compound; space group; case; expt.; method; remark; result
AlCuIrZr; No. 216; -; -; DFT (LDA); -; density of states within about 0.4 eV of the Fermi level 0.606 states/eV per atom
VTiAs; No. 189; lattice fixed to that of TiCrAs; -; DFT (r2SCAN); -; net moment 0.42 μB per atom
VRb3SeTe3; No. 160; -; -; DFT (PBEsol); doubtful; "mean electronic relative permittivity 5.933; long-wavelength refractive index (mean over directions) 2.436"
1T-titanium disulphide; No. 164; ε = +2% along [0001], all other strain components zero; unstrained TiS2 (1T, P-3m1): band gap 0.17 eV; r2SCAN+D3(BJ); doubtful: the gap is so narrow that the bands may be crossed or inverted; calculated band gap 0.14 eV
SnMnSe4; No. 10; spin-parallel state; -; HISS; -; net moment 0.48 μB per atom
zinc aluminate spinel; No. 227; -; -; DFT (PBEsol); -; median energy of the optical transitions 11.71 eV
rutile GeO2; P42/mnm; -; formation enthalpy -580.1 kJ/mol (298.15 K); hybrid DFT (HSE06); doubtful: two programs disagree under PBEsol; energy of formation -1.69 eV per atom
C7H9NO2S; No. 1; at 2 GPa; -; r2SCAN+D3(BJ); -; lowest optical phonon at the zone centre (negative if imaginary) 47.69 cm⁻¹